{"formula": "tavorite LiCoSO4F", "xc": "r2SCAN+U", "voltage averaged over the extraction of all lithium [V]": 4.84}
{"formula": "PuBaO3", "sg": "Pm-3m, cubic", "xc": "r2SCAN", "cell volume per atom [Å³/atom]": 17.0, "experiment": "PuBaO3 (Pnma): volume 16.84 Å³/atom (diffraction)"}
{"formula": "Cs2SeF6", "sg": "Fm-3m, cubic", "xc": "r2SCAN", "cell volume per atom [Å³/atom]": 21.0}
{"formula": "CuK3O2", "sg": "I4/mmm, tetragonal", "xc": "r2SCAN", "crystal density [g/cm3]": 2.79, "formation energy ΔE_cp relative to the most competing phases [meV per atom]": 37, "E_coh per atom [eV per atom]": 3.18}
{"formula": "NaAg3TiS4", "sg": "P-43m", "xc": "r2SCANh", "cell volume per atom [Å³/atom]": 24.4}
{"formula": "Y4Pd3", "sg": "I-43d", "xc": "r2SCAN", "magnetization M [μ_B/atom]": 0.00}
{"formula": "HfNbTe", "sg": "P4/nmm", "xc": "r2SCAN+rVV10", "cell volume per atom [Å³/atom]": 23.1}
{"formula": "K2PH2", "sg": "Cm, monoclinic", "xc": "HSE06", "theoretical minimum direct energy gap [eV]": 2.60}
{"formula": "BaP3", "sg": "C2/m, monoclinic", "xc": "HSE06", "theoretical band-gap energy [eV]": 0.43}
{"formula": "ThAlTe3", "sg": "R-3, rhombohedral", "xc": "r2SCAN+rVV10", "ΔE_f [eV per atom]": -0.90}
{"formula": "CrB2O3F2", "sg": "C2/m, monoclinic", "xc": "r2SCAN+rVV10", "crystal density [g/cm3]": 3.48, "formation energy ΔE_cp relative to the most competing phases [meV per atom]": 68, "E_coh per atom [eV per atom]": 5.94}
{"formula": "V2Ta7O9", "sg": "C2, monoclinic", "xc": "PBE", "theoretical band-gap energy [eV]": 0.00}
{"formula": "PdCo2Mn2Sb", "sg": "P-3m1, trigonal", "xc": "r2SCAN", "magnetization M [μ_B/atom]": 1.83}
{"formula": "Rb2AgF4", "sg": "Cmce", "xc": "r2SCAN", "crystal density [g/cm3]": 4.38, "formation energy ΔE_cp relative to the most competing phases [meV per atom]": -3, "E_coh per atom [eV per atom]": 3.43}
{"formula": "HgBa2As2", "sg": "I4/mmm, tetragonal", "xc": "HSE06", "theoretical minimum direct energy gap [eV]": 1.08}
{"formula": "SnSrN2", "sg": "R-3m, rhombohedral", "xc": "AFQMC on cohesion (with the RPA's size correction)", "AFQMC cohesive energy [eV per atom]": 4.11, "correlation share of E_coh [%]": 60}
{"formula": "Ni3Sb2S2", "sg": "C2/m, monoclinic", "xc": "r2SCAN+rVV10", "ΔE_f [eV per atom]": -0.35}
{"formula": "ThMnN2", "sg": "P3121, trigonal", "xc": "r2SCAN linear response", "width of the magnon spectrum calculated by linear response [meV]": 168, "Weiss constant θ from linear-response J_ij [K]": -1051, "magnon velocity from linear response [km/s]": 57.4}
{"formula": "CaCrN2", "sg": "P4/nmm", "xc": "PBE", "crystal density [g/cm3]": 4.00, "formation energy ΔE_cp relative to the most competing phases [meV per atom]": 104, "E_coh per atom [eV per atom]": 4.92, "N(E_F) [per eV per atom]": 0.24}
{"formula": "TaO2Cl", "sg": "P21/c, monoclinic", "xc": "r2SCAN", "theoretical minimum direct energy gap [eV]": 3.05}
{"formula": "TiGeTe2Se", "sg": "Pnma, orthorhombic", "xc": "r2SCAN+D4", "magnetization M [μ_B/atom]": 0.00}
{"formula": "LaBiOTe2", "sg": "R-3m", "xc": "HSE06", "theoretical minimum direct energy gap [eV]": 1.76}
{"formula": "Cr8O21", "sg": "P-1", "xc": "r2SCAN+U", "theoretical band-gap energy [eV]": 1.50}
{"formula": "TiZrN2Cl2", "sg": "Pmm2, orthorhombic", "xc": "r2SCAN", "electronic contribution to the dielectric constant from r2SCAN": 6.13}